{"formula": "half-Heusler PtTiGe", "case": "substitutional Zn on the Ti site, substitution level 1/8", "xc": "DFT-r2SCAN", "length of lattice vector a [Å]": 5.954, "⟨d⟩ from the doped site to its 4 NNs [Å]": 2.615, "change in average atomic volume [%]": 0.226}
{"formula": "CaMgGe", "sg": "P4/nmm", "xc": "DFT-HSE06", "length of lattice vector a [Å]": 4.414, "length of lattice vector c [Å]": 7.331, "mass density [g/cc]": 3.185, "mean nearest-neighbour distance [Å]": 2.891, "shortest interatomic distance [Å]": 2.790}
{"formula": "HfGe2", "sg": "#63", "xc": "DFT-r2SCAN", "length of lattice vector a [Å]": 3.787, "b-axis length [Å]": 15.05, "length of lattice vector c [Å]": 3.746, "mass density [g/cc]": 10.07, "mean nearest-neighbour distance [Å]": 2.668, "shortest interatomic distance [Å]": 2.583, "experimental value": "a = 3.793 Å (polycrystal, powder X-ray diffraction, on the paper's own axes)"}
{"formula": "W2Nb2SeTe7", "sg": "#156", "xc": "r2SCAN+rVV10", "length of lattice vector a [Å]": 3.588, "length of lattice vector c [Å]": 27.93}
{"formula": "Pt5Co4", "sg": "#139", "case": "substitutional Au on the Pt site (next to 8 Co and 4 Pt), substitution level 1/15", "xc": "DFT-r2SCAN", "length of lattice vector a [Å]": 8.166, "length of lattice vector c [Å]": 3.693, "⟨d⟩ from the doped site to its 12 NNs [Å]": 2.737, "change in average atomic volume [%]": 0.591}
{"formula": "Mg4YAg", "sg": "Pmma", "case": "Ca substituting for Mg (next to 2 Ag, 8 Mg and 2 Y), 1 in 16", "xc": "DFT-r2SCAN", "length of lattice vector a [Å]": 8.860, "b-axis length [Å]": 4.145, "length of lattice vector c [Å]": 7.809, "⟨d⟩ from the doped site to its 12 NNs [Å]": 3.266, "change in average atomic volume [%]": 2.915}
{"formula": "TaCs2OCl5", "sg": "#107", "xc": "DFT-r2SCAN", "length of lattice vector a [Å]": 7.106, "length of lattice vector c [Å]": 10.85}
{"formula": "Si2C", "sg": "#8", "case": "substitutional B on the C site (site 1 of 4), substitution level 1/12", "xc": "DFT-r2SCAN", "length of lattice vector a [Å]": 14.76, "b-axis length [Å]": 3.247, "length of lattice vector c [Å]": 7.334, "⟨d⟩ from the doped site to its 2 NNs [Å]": 1.675, "change in average atomic volume [%]": 0.564}
{"formula": "Sr2PdZn5", "sg": "P21/m", "case": "Cu substituting for Zn (3-fold site), 1 in 20", "xc": "DFT-PBEsol", "length of lattice vector a [Å]": 4.465, "b-axis length [Å]": 9.042, "length of lattice vector c [Å]": 8.381, "⟨d⟩ from the doped site to its 3 NNs [Å]": 2.548, "change in average atomic volume [%]": -0.650}
{"formula": "Sc2C", "sg": "#164", "case": "substitutional Zr on the Sc site, substitution level 1/18", "xc": "DFT-r2SCAN", "length of lattice vector a [Å]": 3.322, "length of lattice vector c [Å]": 5.646, "⟨d⟩ from the doped site to its 3 NNs [Å]": 2.237, "change in average atomic volume [%]": -0.268}
{"formula": "GaMgBa", "sg": "#129", "case": "substitutional Sn on the Ga site, substitution level 1/8", "xc": "DFT-r2SCAN", "length of lattice vector a [Å]": 4.795, "length of lattice vector c [Å]": 8.071, "⟨d⟩ from the doped site to its 4 NNs [Å]": 2.978, "change in average atomic volume [%]": 1.283}
{"formula": "MgAgZn", "sg": "P-6m2", "case": "Cd substituting for Zn, 1 in 12", "xc": "DFT-r2SCAN", "length of lattice vector a [Å]": 4.544, "length of lattice vector c [Å]": 2.923, "⟨d⟩ from the doped site to its 11 NNs [Å]": 2.946, "change in average atomic volume [%]": 1.153}
{"formula": "Zn7Pd", "sg": "#225", "xc": "DFT-r2SCAN", "length of lattice vector a [Å]": 7.636}
{"formula": "Rh3Pu", "sg": "#221", "xc": "DFT-r2SCAN", "length of lattice vector a [Å]": 3.969, "mass density [g/cc]": 14.68, "mean nearest-neighbour distance [Å]": 2.807, "shortest interatomic distance [Å]": 2.807, "experimental value": "a = 4.008 Å (AuCu3 type)"}
{"formula": "In5PtZr", "sg": "#123", "xc": "DFT-r2SCAN", "length of lattice vector a [Å]": 4.627, "length of lattice vector c [Å]": 7.258}
{"formula": "AgGaTe2", "sg": "I-42d", "case": "Al substituting for Ag, 25% Al", "xc": "DFT-r2SCAN", "length of lattice vector a [Å]": 6.427, "length of lattice vector c [Å]": 12.30, "⟨d⟩ from the doped site to its 4 NNs [Å]": 2.643, "change in average atomic volume [%]": 3.435}
{"formula": "RhZr6Sb2", "sg": "#157", "case": "substitutional In on the Sb site, substitution level 1/6", "xc": "DFT-r2SCAN", "length of lattice vector a [Å]": 7.918, "length of lattice vector c [Å]": 3.615, "⟨d⟩ from the doped site to its 9 NNs [Å]": 3.039, "change in average atomic volume [%]": 0.177}
{"formula": "MgWO4", "sg": "C2/c", "xc": "HSE06+D3", "length of lattice vector a [Å]": 6.243, "b-axis length [Å]": 12.54, "length of lattice vector c [Å]": 4.829, "mass density [g/cc]": 6.191, "mean nearest-neighbour distance [Å]": 1.846, "β (conventional cell) [°]": 129.4, "experimental value": "MgWO4 (P2/c): density = 6.89 g/cm³"}
{"formula": "TaO2F", "sg": "#74", "xc": "DFT-r2SCAN", "length of lattice vector a [Å]": 5.615, "b-axis length [Å]": 7.666, "length of lattice vector c [Å]": 5.638}
{"formula": "Ru2Ni3PtAl6", "sg": "P4/mmm", "xc": "DFT-r2SCAN", "length of lattice vector a [Å]": 3.005, "length of lattice vector c [Å]": 16.95}
{"formula": "Ni4Pd", "sg": "#139", "xc": "DFT-PBEsol", "length of lattice vector a [Å]": 2.556, "length of lattice vector c [Å]": 17.31, "mass density [g/cc]": 10.02, "mean nearest-neighbour distance [Å]": 2.457, "shortest interatomic distance [Å]": 2.433}
{"formula": "scheelite VLuO4", "case": "substitutional Ca on the Lu site, substitution level 1/4", "xc": "DFT-r2SCAN", "length of lattice vector a [Å]": 4.993, "length of lattice vector c [Å]": 11.10, "⟨d⟩ from the doped site to its 8 NNs [Å]": 2.411, "change in average atomic volume [%]": 1.928}
{"formula": "Al4Sb3P", "sg": "#215", "case": "substitutional Si on the Sb site, with 8.33% silicon", "xc": "DFT-r2SCAN", "length of lattice vector a [Å]": 5.967, "⟨d⟩ from the doped site to its 4 NNs [Å]": 2.448, "change in average atomic volume [%]": -1.516}
{"formula": "MgRu6As4", "sg": "P-6m2", "case": "Fe substituting for Ru (4-fold site), 1 in 18", "xc": "DFT-r2SCAN", "length of lattice vector a [Å]": 7.192, "length of lattice vector c [Å]": 3.664, "⟨d⟩ from the doped site to its 4 NNs [Å]": 2.367, "change in average atomic volume [%]": -0.774}